Within HSE06, the (11-20) facet of rhombohedral InAl3P2As2 (space group #160) (t_film = 8.0 Å) is found to have an ionization energy of 5.92 eV.
The (100) facet of tetragonal SmSF (space group #129) (t_film = 3.9 Å) was studied in r2SCAN, where its ionization energy equals 6.75 eV.
The (110) facet of orthorhombic Cd2OSe (space group #36) (t_film = 10.8 Å) was studied in HSEsol (remark: doubtful: this k-mesh is coarse for a metal), where its ionization energy equals 6.21 eV.
The (100) surface of Ga5P2As2Sb (space group C2) (17.9 Å film) was studied in HISS, where its ionization energy equals 5.30 eV.
Within EV93, a 2D sheet of monoclinic tin monoselenide (SnSe) (space group #11) (1L) (remark: doubtful: the cells may differ in a second way, such as a distortion that only some of them made, so their differences needn't come from the stated change) is found to have an ionization energy of 3.82 eV. Measurements on SnSe (orthorhombic (GeS-type, Pnma)) find an ionisation energy of 4.92 eV ((100) face, XPS secondary cut-off).
The (100) facet of tetragonal MgCd4S3Te2 (space group #119) (t_film = 6.5 Å) was studied in r2SCAN, where its ionization energy equals 5.51 eV.
Within PBEsol, the (010) facet of monoclinic Cu2CdGeSSe3 (space group #8) (t_film = 12.0 Å) is found to have an ionization energy of 5.31 eV.
The (110) facet of orthorhombic Ag2CdGeSe2Te2 (space group #42) (t_film = 9.2 Å) was studied in HSE06, where its ionization energy equals 5.56 eV.
The (100) surface of CuAsSe (space group Pnma) (11.6 Å film) was studied in HSE06, where its ionization energy equals 4.75 eV.
The (110) facet of orthorhombic ordered Mg0.5Cd0.5Te (space group #26) (t_film = 15.8 Å) was studied in r2SCAN+D4, where its ionization energy equals 5.82 eV.
The (001) facet of monoclinic NaGaAs (space group #12) (t_film = 21.3 Å) was studied in PBEsol, where its ionization energy equals 2.91 eV.
Within PBEsol, a 2D sheet of chromium selenide bromide (CrSeBr) is found to have an ionization energy of 5.68 eV.